First-principles data

Na2SrC3 (I4/mmm, no. 139); r²SCAN; calculated band gap: 0.84 eV
Sc3Ti3N5 (P21/m, no. 11); r²SCAN; calculated band gap: 0.00 eV
PrCuS2 (P21/c, no. 14), (102) facet; r²SCAN; surface energy: 0.51 J/m²
Ti3VC3N (I4132, no. 214); GGA-PBEsol; density: 5.39 g/cm³; energy above competing phases: 18 meV/atom; states at Fermi level: 0.31 per eV per atom
Cs2RbPb4CuF12 (C2/m, no. 12); PBE0; calculated least direct gap: 4.68 eV; calculated band gap with spin-orbit coupling: 4.51 eV; density: 5.90 g/cm³; energy above competing phases: 60 meV/atom
HoNi4As2 (P42/mnm, no. 136); r²SCAN; formation energy: -0.66 eV per atom
BaTiO3 (Cmcm, no. 63); r²SCAN; volume: 18.0 Å³ per atom; vs lab value: BaTiO3 (R3m): volume = 12.84 Å³/atom (diffraction)
KCa11Sb6 (P4/nmm, no. 129); r2SCAN+rVV10; formation energy: -1.02 eV per atom
CsWS3 (Immm, no. 71); HSE; calculated band gap: 2.45 eV
LiTiO(AsO4) (P21/c, no. 14); HSE; calculated least direct gap: 4.83 eV
CuBe4AlO6 (P63/mmc, no. 194), (11-20) facet; r2SCAN+U; ionization energy: 5.09 eV
wurtzite-derived ZnSiN2; a fit to the RPA's screening (on r2SCAN's bands); inverse range of the screening: 1.45 Å⁻¹
Sc2Zr3CoNi4Sn5 (C2, no. 5), (100) facet; r²SCAN; work function: 3.92 eV
orthorhombic NiSi (Pnma, no. 62), hydrogen interstitial defect (H_i); r²SCAN; binding energy of one added H atom: -1.03 eV; volume that one added H atom takes up: 3.3 Å³
Sr3Ru3O13 (P-1); r²SCAN (remark: the magnetic order is undecided); magnetic moment: 0.00 μB per atom
Al2CTe (I-42d, no. 122); HSE06+D3; magnetic moment: 0.00 μB per atom
Zr2CrAl3 (R-3m, no. 166); r²SCAN; bulk modulus: 115 GPa
SrY2Al8C8 (P2/m, no. 10), (001) facet; r²SCAN; ionization energy: 1.31 eV
Ta3VNi2 (Fmm2, no. 42); r2SCAN, from the Fermi surface; mean plasma frequency: 2.90 eV
MgNi2Ga (Fm-3m, no. 225), (331) facet, non-spin-polarized; r²SCAN; surface energy: 1.50 J/m²
HfTa2Co9 (R-3m); r²SCAN; calculated band gap: 0.00 eV
LiGdHg10Se4S8 (Pc); r2SCAN+rVV10; shear modulus: 11 GPa; Young's modulus: 30 GPa
Sr3PbSe4 (Pm-3m), carriers: holes; HSE; hole mass in HSE06, in the lightest direction: 0.14 mₑ; hole mass in HSE06, in the heaviest direction: 0.14 mₑ; assured density-of-states mass of the holes in HSE06: 0.13 mₑ; complexity factor of the holes in HSE06: 0.8; assured complexity factor of the holes in HSE06: 0.8; least vertical distance from the holes' band to the next, near its edge, in HSE06: 1.15 eV
Mg3Be2Mo2N6 (P-3m1, no. 164); HSE; calculated least direct gap: 2.59 eV; calculated band gap with spin-orbit coupling: 1.33 eV